DFT results

Calculations on Cd2Al (Immm) with DFT-LDA yield a volume of 19.1 Å³/atom.

Calculations on ordered Cd0.5Zn0.5S0.25Se0.75 (R3m) with MS-PBEl (remark: doubtful: it includes the strain energy of another functional's geometry) yield an E_f of -0.58 eV per atom.

With r2SCAN-L, we obtain for MgAg5Al4 (P4/mmm) a volume of 17.0 Å³/atom.

With HSE06 hybrid DFT, we obtain for MoMnFeAl (F-43m) a volume of 12.1 Å³/atom.

With MACE-MPA-0 (machine-learned potential), we obtain for AgCo3Al4 (P4/mmm) a bulk elastic modulus of 156 GPa.

Calculations on CoNiSi (P63/mmc) (same cell size and shape as CoPdSi) with r2SCAN meta-GGA yield a DOS within ~0.2 eV of EF of 0.691 states/eV per atom, a spin polarization ratio near the Fermi energy of -45.97 % and a maximum atom-resolved spin moment of 1.023 Bohr magnetons.

With HSE06 hybrid DFT, we obtain for Li2GaMnSe4 (P2/m) (ferromagnetically ordered) a maximum atom-resolved spin moment of 4.116 Bohr magnetons.

Calculations on WSSe (P-6m2) (under biaxial strain of -1% in the (0001) plane) with DFT-LDA yield a directional harmonic mean hole mass ⟨1/mh*⟩⁻¹ of 0.799 mₑ.

Calculations on Zn4SSe2Te (R3m) with AK13 yield an electron band mass of 0.24 mₑ.

In the lab, MoAs2 (C2) shows a volume of 16.77 Å³/atom (diffraction). Calculations on molybdenum diarsenide (MoAs2) (Cmc21) with rMS-RPBEl yield a volume of 16.9 Å³/atom.

With PET-MAD-S 1.6 (machine-learned potential), we obtain for TiNi2Pt (P4/mmm) (under biaxial strain of +3% in the (001) plane) a total energy per atom referenced to zero strain of 21.08 meV/atom and an average of the two in-plane principal stresses (tension taken as positive) of 8.321 GPa.

With DFT (PBEsol), we obtain for plutonium dodecaboride (PuB12) (Fm-3m) (+2% uniaxial strain parallel to [001]) a volume of 7.9 Å³/atom.

With r2SCAN meta-GGA, we obtain for K2NaUI6 (Fm-3m) a magnetization M of 0.30 Bohr magnetons per atom.

With PET-OMat-S (machine-learned potential), we obtain for Co3Rh5 (P4/mmm) a bulk elastic modulus of 121 GPa.

Calculations on ordered BiSbS0.5Te2.5 (P2/m) (under biaxial strain of +1.5% in the (001) plane) with PET-MAD-S 1.6+D3(BJ) (machine-learned potential) yield a total energy per atom referenced to zero strain of 2.836 meV/atom and an average of the two in-plane principal stresses (tension taken as positive) of 0.913 GPa.

Calculations on SrLiP (P63/mmc) with PET-OMat-S (machine-learned potential) yield an E_f of -0.99 eV per atom.

Calculations on HfNb4 (C2/m) with PET-OMAD-S (machine-learned potential) yield a volume of 18.2 Å³/atom.

Calculations on CrTl (Fd-3m) with DFT-LDA yield a magnetization M of 0.00 Bohr magnetons per atom.

Calculations on TiMnPd6 (P4/mmm) (P = 10 GPa) with PBEsol+DMFT yield a calculated band gap of 0.00 eV.

Calculations on Pb2MgMoO6 (C2/m) with PBE0 yield a calculated band gap of 2.82 eV.

With DFT (PBEsol), we obtain for PdCo3Au3In5 (P3m1) a volume of 18.7 Å³/atom.

With r2SCAN meta-GGA, we obtain for Cd2MgSe2Te (P3m1) a directional harmonic mean hole mass ⟨1/mh*⟩⁻¹ of 0.366 mₑ and a median optical transition energy of 5.378 eV.

In experiments on C24H12 (P21/c), the optical gap is 2.8 eV (film, 100 nm, electron energy-loss spectroscopy). Calculations on coronene (C24H12) (P = 2 GPa) with HSE06+D3 yield a calculated band gap of 2.94 eV.

With r2SCAN meta-GGA, we obtain for LaMnNP (P4/nmm) (collinear AFM, moments changing sign from one (110) plane to the next) a magnetization M of 0.00 Bohr magnetons per atom.

With HSE06 hybrid DFT, we obtain for In6P4AsSb (P3m1) (remark: doubtful: it includes the strain energy of another functional's geometry) an E_f of -0.28 eV per atom.

Calculations on PdAuAl2 (C2/m) with TM yield an E_f of -0.51 eV per atom.

Calculations on Li5PTe (P4/mmm) (same cell size and shape as Li5PSe) with DFT (PBEsol) yield a bulk elastic modulus of 55 GPa.

With r2SCAN meta-GGA, we obtain for BaBiS3 (Pm-3m) a Poisson's ratio (Voigt–Reuss–Hill average) of 0.268, a polycrystalline longitudinal elastic wave velocity vl of 4.155 km s⁻¹, a polycrystalline shear wave velocity of 2.339 km s⁻¹ and an elastic Debye temperature θD of 254.0 K.

With MS-B86bl, we obtain for Pt8Cu3AgGa4 (Immm) (P = 5 GPa) a DOS within ~0.4 eV of EF of 0.260 states/eV per atom.

Calculations on Pb3CdSSe3 (Imm2) (+2% uniaxial strain parallel to [100]) with r2SCAN meta-GGA yield a directional harmonic mean hole mass ⟨1/mh*⟩⁻¹ of 0.247 mₑ.

Calculations on LiCd2InSe4 (I-42m) (under biaxial strain of -1.5% in the (001) plane) with vdW-DF yield a calculated band gap of 1.34 eV.

Calculations on wurtzite indium antimonide (P63mc) (strained +3.38% in shear between [11-20] and [0001]) with r2SCAN+D3(BJ) yield a total energy per atom referenced to zero strain of 2.186 meV/atom and a shearing stress of 0.599 GPa.